First-principles data

When Co2FeSi (Fm-3m) (+3% uniaxial strain along [111]) is calculated with PBEsol, the cell length a is 5.575 Å, the calculated density is 7.742 g cm⁻³, the average nearest-neighbor distance ⟨d$_{NN}$⟩ is 2.393 Å, the shortest center-to-vertex distance in the Fe coordination polyhedron is 2.397 Å, the longest Fe–neighbour distance in the first coordination sphere is 2.464 Å and the average strain perpendicular to the loading direction is -0.702 %. Experimentally, unstrained Co2FeSi (Fm-3m) has a = 5.645 Å (powder XRD).

When HfInNaF$_{6}$ (P312) is calculated with PBEsol, the reciprocal of the direction-averaged inverse hole effective mass is 1.607 m_e.